PbMnCr2O8 (C2/m, No. 12) by r2SCAN+U shifted to the HSE06 gap => long-wavelength limit of the optical refractive index n∞ 2.31, optical permittivity ε_opt 5.33, index of refraction at 589 nm 2.59, long-wavelength birefringence 0.085, birefringence value (Δn) at λ = 589 nm 0.213, direct-transition absorption onset at α = 1 × 10⁴ cm⁻¹ 2.32 eV
CaSc3Pd8 (R3m, No. 160) by r2SCAN => ρλ along the worst axis 19.3 ×10⁻¹⁶ Ω m²
Cs3WBr8 (Cmc21, No. 36) by r2SCAN+U+rVV10 => formation energy relative to the convex hull 96 meV per atom, mass per unit volume 4.59 g/cm^3
Fe5Cu (Cmmm) by r2SCAN => average net Bader charge per Fe atom 0.07 e, average net Bader charge per Cu atom -0.35 e
Li2AuCd2 (C2/m) by r2SCAN => free-carrier plasma frequency 7.12 eV, r.m.s. Fermi speed 10.8 ×10⁵ m/s, resistivity–mean free path product (ρλ) 11.1 ×10⁻¹⁶ Ω m², lowest plasma frequency ωp 5.87 eV, highest plasma frequency ωp in any direction 7.69 eV, figure of merit ρλ along the optimal transport axis 9.92 ×10⁻¹⁶ Ω m²
YAg3Sc2Te6 (C2/m, No. 12) by r2SCAN+rVV10 shifted to the HSE06 gap => refractive index n for 589 nm light polarised normal to (001) 3.84, a-axis refractive index at 589 nm 4.43, n (E ∥ b, λ = 589 nm) 4.43
Ca2Ir4Ge3As (P-4m2) by r2SCAN => L* 79, a* 1, CIELAB yellow-blue coordinate b* 10, C* 10
ErAgP2Se6 (P-31c, No. 163) by r2SCAN+rVV10 => V/N 25.2 Å³/atom
La4RhSb (C2/c, No. 15) by r2SCAN => La 5d orbital occupancy per atom 2.2, DOS-weighted average of E − EF over occupied La 5d states -1.66 eV, La 4f orbital occupancy per atom 0.2, DOS-weighted average of E − EF over occupied La 4f states -1.61 eV, Rh 4d orbital occupancy per atom 8.2, DOS-weighted average of E − EF over occupied Rh 4d states -2.74 eV
VTc (Pm-3m) by r2SCAN => free-carrier plasma frequency 5.44 eV, r.m.s. Fermi speed 6.90 ×10⁵ m/s, resistivity–mean free path product (ρλ) 12.4 ×10⁻¹⁶ Ω m²
KMoO3F (P21/m, No. 11) by r2SCAN => EFG Vzz (K) -1.30 ×10²¹ V/m², ηQ(K) 0.40, K quadrupolar coupling magnitude 1.90 MHz, frequency of the uppermost K NQR line 0.975 MHz, EFG Vzz (Mo) -11.6 ×10²¹ V/m², ηQ(Mo) 0.43
LiAcAsH (P4/nmm) by HSE06 => theoretical lowest direct bandgap 1.03 eV, theoretical band gap including spin-orbit coupling 0.94 eV, theoretical minimum direct band gap with spin-orbit coupling 1.01 eV
NaPd6InO8 (Pm-3, No. 200) by r2SCAN => free-carrier plasma frequency 1.10 eV, r.m.s. Fermi speed 1.81 ×10⁵ m/s, resistivity–mean free path product (ρλ) 80.0 ×10⁻¹⁶ Ω m²
CaMnGe (P4/nmm) by r2SCAN => largest sphere-integrated spin magnetisation 3.91 μB; vs observed: ordered moment = 3.34 μB (powder, for Mn, neutron diffraction)
Ho3Ir2Ge3 (Cmcm, No. 63) by r2SCAN => elastic tensor component C44 65.4 GPa, elastic tensor component C55 59.4 GPa, elastic tensor component C66 52.7 GPa
Sr5Ag2O8 (I4/mmm, No. 139) by r2SCAN => Ag 4d orbital occupancy per atom 9.1, band center ε_4d − E_VBM of occupied Ag states -4.38 eV, O 2p orbital occupancy per atom 5.2, band center ε_2p − E_VBM of occupied O states -1.43 eV